Computed values

copper niobium sulfide in No. 121, cell parameters taken from Cu3NbSe4; HSE06; calculated band gap 1.38 eV
SrMg5 in P6/mmm; HSE06; density of states within about 0.2 eV of the Fermi level 0.524 states/eV per atom
hexagonal molybdenum monophosphide, +1.2% [11-20]/[0001] shear strain; LDA; density of states within about 0.2 eV of the Fermi level 0.379 states/eV per atom; mean Fermi velocity 6.357 10⁵ m/s; energy relative to the unstrained cell 1.185 meV/atom; shear stress 2.270 GPa
SnO, sheet; HSE06 (remark: doubtful: this k-mesh is coarse for a metal); ionization potential 6.08 eV
Cu2SnS2Te in Imm2; PBEsol; volume 22.1 Å³ per atom
CuPbF4 in No. 12; r2SCAN; mean electron effective mass 2.06 electron masses
NiPt2Fe4Mn in No. 10, P2/m ordering; r2SCAN; density of states within about 0.4 eV of the Fermi level 0.621 states/eV per atom; spin polarisation near the Fermi level -53.80 %; largest spin moment on one atom 3.823 μB; energy relative to the Pmmm order 7.057 meV/atom
CaRuPb2O6 in R3, R3 order with 43% unlike pairs; HSE06 (remark: doubtful: it includes the strain energy of another functional's geometry); formation energy -1.32 eV per atom
Li2SnGeS4 in Cm, -1.5% biaxial strain in the (100) plane; HSE06; calculated band gap 2.73 eV
Mg2PbCl6 in No. 162; LDA; onset of strong absorption (10 per μm) 4.167 eV; reflectance at 589 nm 12.92 %; refractive index at 589 nm 2.122; extinction coefficient at 589 nm 0.000; refractive index at 193 nm 1.327; extinction coefficient at 193 nm 0.903
BiZrSc in No. 139; PBEsol; volume 23.3 Å³ per atom
FeLiNa2H6 in No. 164; LDA; formation energy -0.31 eV per atom
Ga2ReTi2 in No. 127; r2SCAN; density 9.268 g/cm³; mean distance to the nearest neighbour 2.496 Å; lattice constant a 6.652 Å; lattice constant c 3.412 Å; mean distance from the Re site to its 4 nearest neighbours 2.614 Å
C15H15N3O2 in No. 2, at 1 GPa; r²SCAN+D3(BJ); mean electron effective mass 3.22 electron masses
Bi3Pd8Sr4Sb in No. 42; HSEsol; calculated band gap 0.00 eV
Al5As4Sb in No. 82; GFN1-xTB (tight binding); bulk modulus 68 GPa
CaSbNO2 in I4/mcm; r2SCAN; mean electron effective mass 0.27 electron masses
MgCu2-type Al2Gd; PBEsol; volume 20.0 Å³ per atom
B2 IrAl in Pm-3m, +1.5% biaxial strain in the (111) plane; HSE06; energy relative to the unstrained cell 9.053 meV/atom; mean in-plane stress, positive in tension 7.056 GPa
stannic sulfide, ultrathin sheet, under an in-plane biaxial strain of +1%; PBEsol+D3(BJ); electron affinity 5.25 eV
C14N2H6TeSe in No. 1; HSE06+D3(BJ) (remark: doubtful: the cell isn't fully relaxed); mean electron effective mass 0.45 electron masses
SnRb2Cl4I2 in No. 139; HSE06; calculated smallest direct gap 2.366 eV; median energy of the optical transitions 8.995 eV
NbCo4Mo in C2/m; MACE-MPA-0 (machine-learned potential) (remark: without LO-TO splitting); highest zone-center phonon frequency 213 cm⁻¹
Hg3CdTe4 in No. 31, (001) plane strained biaxially by -0.75%; GAM; energy relative to the unstrained cell 1.030 meV/atom; mean in-plane stress, positive in tension -0.427 GPa
Hf4CO in No. 25; HSE06; density of states within about 0.4 eV of the Fermi level 0.328 states/eV per atom
C5H5NO in No. 92, at 4 GPa; r²SCAN+D3(BJ); volume 7.6 Å³ per atom [measured: C5H5NO (P41212) at ambient pressure: volume 8.82 Å³/atom (295 K, diffraction)]
AlPd2Y in No. 194, (0001) plane strained biaxially by +1%; PBEsol; density of states within about 0.2 eV of the Fermi level 0.558 states/eV per atom; energy relative to the unstrained cell 2.225 meV/atom; mean in-plane stress, positive in tension 2.011 GPa
WZrSe2Te2 in No. 164; r2SCAN (remark: doubtful: it includes the strain energy of another functional's geometry); formation energy -0.55 eV per atom
BiAu5S4 in No. 2; r2SCAN; density of states within about 0.2 eV of the Fermi level 0.024 states/eV per atom
CdAgSbS4 in No. 82; r2SCAN; elastic Debye temperature 172.2 K
InGaAl2P2SbAs in Cm, -1% biaxial strain in the (010) plane; r2SCAN; calculated smallest direct gap 0.421 eV
MoV2Ge in No. 40; r2SCAN; formation energy -0.38 eV per atom